First-principles data

Crystal & Symmetry & Case & Theory & Remark & Result & expt. \\
\hline
1T-HfSe2 & P-3m1 & -1.5% biaxial strain in the (0001) plane & PBE+D3(BJ) & without LO-TO splitting & maximum zone-center phonon frequency (no LO-TO splitting) 226 cm^-1 & - \\
ScAlN2 & P3m1 & at 10 GPa & PBE0 & - & calculated energy gap 3.77 eV & - \\
WSnO5 & Pm, no. 6 & -1.2% strain applied along the [001] axis & DFT (PBE) & - & largest W–ligand distance in the first coordination shell 2.059 Å; average transverse strain 0.162 % & - \\
fluorite-type Sn2Pt & - & - & DFT (PBEsol) & - & C44 23.46 GPa; Poisson's ratio (Hill) 0.369; polycrystalline longitudinal sound velocity 3.616 km/s; polycrystalline shear wave velocity 1.647 km/s; θD from the mean sound velocity 193.4 K & - \\
PbSnSSe & R3m, no. 160 & - & DFT (PBEsol) & - & lowest optical phonon frequency at Γ (imaginary shown as negative) 44.18 cm^-1 & - \\
Ga3AsSb2 & P3m1 & +3.6% uniaxial strain along [1-100] & DFT (r2SCAN) & - & density of electronic states g(E) within roughly 0.2 eV on either side of the Fermi level 0.024 states/eV per atom & - \\
Cu2Mg & P6/mmm, no. 191 & - & DFT (r2SCAN) & - & theoretical density 5.926 g cm⁻³; average nearest-neighbor distance ⟨dNN⟩ 2.543 Å; lattice parameter along the a axis 4.189 Å; unit-cell edge length c 2.791 Å; mean bond length between the Mg site and its 12 nearest neighbours 2.792 Å & Cu2Mg (Fd-3m): density = 5.7924 g/cm³ (single crystal, 200 K) \\
Al5P2As3 & R3m, no. 160 & +1% equibiaxial strain in (0001) & DFT (r2SCAN) & - & volume 22.2 A^3/atom & - \\
PtIrTi2Si4 & Pm, no. 6 & - & PET-OMat-S (machine-learned potential) & - & bulk modulus B0 160 GPa & - \\
MoTiH & Cm, no. 8 & - & PET-OMAD-S (machine-learned potential) & - & volume 11.0 A^3/atom & - \\
SiC & P63/mmc, no. 194 & at p = 8 GPa & rev-vdW-DF2 & - & relative volume variation -13.93 % & - \\
Ti3WHfC5 & R3m, no. 160 & +1% strain applied along the [0001] axis & DFT (PBEsol) & - & density of electronic states g(E) within roughly 0.2 eV on either side of the Fermi level 0.226 states/eV per atom; elastic strain energy 1.402 meV atom⁻¹; stress along the uniaxial loading direction (positive for tension) 4.494 GPa & - \\
Pt & - & - & DFT (PBEsol) & - & volume 14.9 A^3/atom & volume = 15.08 Å³/atom (diffraction) \\
PbGeO2 & P4/nmm, no. 129 & - & rVV10 & - & conduction-band effective mass 0.36 m_e & - \\
AgBiGe2P4 & I-4 & -1% biaxial strain in the (001) plane & DFT-LDA & - & density of electronic states g(E) within roughly 0.2 eV on either side of the Fermi level 0.184 states/eV per atom; elastic strain energy 0.854 meV atom⁻¹; average of the two in-plane principal stresses (tension taken as positive) -0.625 GPa & - \\
GaB3N3P & Pmm2 & at 8 GPa & rev-vdW-DF2 & doubtful & conduction-band effective mass 0.57 m_e & - \\
Ti2CdNiO6 & R3, no. 146 & - & DFT (PBEsol) & - & E_f -2.24 eV per atom & - \\
GeSb2Se2Te2 & I-4m2, no. 119 & - & DFT (PBE) & - & E_f -0.06 eV per atom & - \\
SnPbBa2O6 & P4/mmm, no. 123 & -1% strain applied along the [110] axis & DFT (PBEsol) & - & volume 14.8 A^3/atom & - \\
Ir2RuTiSi8 & Cmmm, no. 65 & at p = 12 GPa & DFT (PBEsol) & - & lattice parameter along the a axis 6.716 Å; b-axis length 13.66 Å; unit-cell edge length c 3.699 Å; theoretical density 7.416 g cm⁻³; average nearest-neighbor distance ⟨dNN⟩ 2.432 Å; mean bond length between the Ir site and its 8 nearest neighbours 2.435 Å & - \\
YLaMgO4 & I4mm, no. 107 & - & HSE06@PBE & - & calculated energy gap 4.55 eV & - \\
Ta3Nb2VN6 & P3 & +1.2% biaxial strain in the (0001) plane & MACE-MPA-0 (machine-learned potential) & - & elastic strain energy 4.472 meV atom⁻¹; average of the two in-plane principal stresses (tension taken as positive) 5.316 GPa & - \\
L12 AgAu3 & Pm-3m, no. 221 & - & optB88-vdW & - & volume 17.8 A^3/atom & - \\
Cd4SSeTe2 & P3m1, no. 156 & +0.75% equibiaxial strain in (0001) & DFT (r2SCAN) & - & lattice parameter along the a axis 4.481 Å; unit-cell edge length c 14.42 Å; theoretical density 5.404 g cm⁻³; average nearest-neighbor distance ⟨dNN⟩ 2.685 Å; minimum first-shell distance around Se 2.662 Å; largest Se–ligand distance in the first coordination shell 2.702 Å & - \\
Mo4CrNbN6 & P3m1, no. 156 & - & DFT (PBEsol) & - & density of electronic states g(E) within roughly 0.4 eV on either side of the Fermi level 0.546 states/eV per atom; highest spin moment of any atom 0.000 Bohr magnetons & - \\
HfB2 & P6/mmm, no. 191 & at the lattice parameters of TaB2 & DFT (PBE) & - & density of electronic states g(E) within roughly 0.2 eV on either side of the Fermi level 0.098 states/eV per atom & - \\
AlYN2 & R-3m, no. 166 & at the lattice parameters of YScN2 & DFT (PBEsol) & - & calculated minimum direct band gap 2.160 eV & - \\
ZnNaAs & P4/nmm, no. 129 & - & DFT (PBEsol) & - & E_f -0.40 eV per atom & - \\
ScAl2N3 & P3m1, no. 156 & at the lattice parameters of Al2GaN3 & DFT (r2SCAN) & - & static relative permittivity 9.3 & - \\
InYF6 & P4/mmm, no. 123 & biaxially strained by +1.5% in the (110) plane, cell otherwise fixed & DFT (r2SCAN) & - & conduction-band effective mass 0.59 m_e & - \\
HfZrS4 & - & sheet, +3% biaxial strain in its plane & DFT (r2SCAN) & - & elastic strain energy 20.32 meV atom⁻¹; average in-plane stress (tensile positive) 2.702 N/m & - \\
Ti3Nb2N5 & R-3m & - & SevenNet-0 (machine-learned potential) & - & volume 10.2 A^3/atom & - \\